Simulation summary

compound, symmetry, case, functional, remark, result, measured
SrCuP, P63/mmc, -, PET-OMat-S (machine-learned potential), -, cell volume per atom 21 Å³ per atom, -
Mn3Fe3GaGe, "P4mm, tetragonal", -, r²SCAN, -, calculated band-gap energy 0.0 eV, -
Si2CGe, "P3m1, trigonal", -, PET-OMAD-S (machine-learned potential), -, cell volume per atom 15 Å³ per atom, -
NaInF4, "R-3m, rhombohedral", -, PBE0@PBE, -, "calculated direct gap Eg,dir 7.129 eV", -
TaTe2, R-3m, -1.5% uniaxial strain along [11-20], PBE+D3(BJ), without LO-TO splitting, highest-frequency Γ mode without LO–TO splitting 222 1/cm, -
Au2Co7Sn3, "P3m1, trigonal", -, PBEsol, -, cell volume per atom 14 Å³ per atom, -
HfSnO4, "Cmmm, orthorhombic", uniaxial [010] strain of -2%, PBEsol, -, directionally averaged hole effective mass (harmonic mean) 1.597 m_e; total energy per atom referenced to zero strain 6.819 meV per atom; uniaxial stress σ (positive in tension) -8.639 GPa, -
NaAlSi, "P4/nmm, tetragonal", uniaxial [001] strain of +1.5%, PBEsol, -, frequency of the lowest Γ-point optical mode (negative values denote imaginary frequencies) 105.9 1/cm, -
HfTiCN, "R3m, rhombohedral", -, PBEsol, -, ΔEf -1.5 eV/atom, -
gamma-nickel, -, -, PBE, -, Debye temperature derived from elastic moduli 484.9 K, Debye temperature 450 K (fcc)
Ge2As2Te5, "P-3m1, trigonal", -, rev-vdW-DF2, "doubtful: the k-points may have missed a band edge, or a crossing of bands", directionally averaged hole effective mass (harmonic mean) 0.070 m_e, -
TiNi3, "Pm-3m, cubic", keeping the TiPt3 lattice, r²SCAN, -, elastic constant C44 45.22 GPa; largest single-site spin moment (m_max) 0.000 Bohr magnetons; Poisson's ratio (Voigt–Reuss–Hill average) 0.097; polycrystalline P-wave velocity 3.922 km s⁻¹; polycrystalline transverse sound velocity 2.620 km s⁻¹; Debye temperature derived from elastic moduli 344.9 K, -
wurtzite GaSb, P63mc, -, MACE-MPA-0+D3(BJ) (machine-learned potential), -, cell volume per atom 29 Å³ per atom, -
ordered Al1.5Ga0.5O3, "Cm, monoclinic", under biaxial strain of +1.5% in the (010) plane, r²SCAN, -, frequency of the lowest Γ-point optical mode (negative values denote imaginary frequencies) 161.2 1/cm, -
tantalum metal (Ta), "Im-3m, cubic", -, PBEsol, -, cell volume per atom 18 Å³ per atom, volume 18.06 Å³/atom (diffraction)
Pd6Ge2Si, "P-6, hexagonal", -, PBEsol, -, elastic constant C33 180.0 GPa; elastic constant C44 92.02 GPa; Poisson's ratio (Voigt–Reuss–Hill average) 0.378; polycrystalline P-wave velocity 4.843 km s⁻¹; polycrystalline transverse sound velocity 2.142 km s⁻¹; Debye temperature derived from elastic moduli 295.1 K, -
Mn2Te3, R-3c, -0.8% biaxial strain in the (0001) plane, WC, -, magnetization M 0.0 Bohr magnetons per atom, -
Ge2Si, "Imm2, orthorhombic", -, PET-OMAD-S (machine-learned potential), -, cell volume per atom 22 Å³ per atom, -
wurtzite aluminium nitride, "P63mc, hexagonal", under biaxial strain of +1% in the (0001) plane, PBEsol, -, total energy per atom referenced to zero strain 2.814 meV per atom; direction-averaged in-plane stress σip (positive for tension) 4.356 GPa, -
Ge2Y2Te5, P-3m1, -, LDA, -, CBM effective mass 0.17 m_e, -
In5GaPAs5, P3m1, +1.5% biaxial strain in the (0001) plane, PBEsol, -, total energy per atom referenced to zero strain 4.282 meV per atom; direction-averaged in-plane stress σip (positive for tension) 1.653 GPa, -
RuSeTe, Pmn21, -, PET-MAD-S 1.6 (machine-learned potential), -, cell volume per atom 21 Å³ per atom, -
Ge3S2Se4, P3m1, -, PBE+D3(BJ), -, ΔEf -0.2 eV/atom, -
ordered Sn0.5Si0.5O2, "P2, monoclinic", under biaxial strain of +2.4% in the (100) plane, MACE-MPA-0 (machine-learned potential), -, cell volume per atom 15 Å³ per atom, -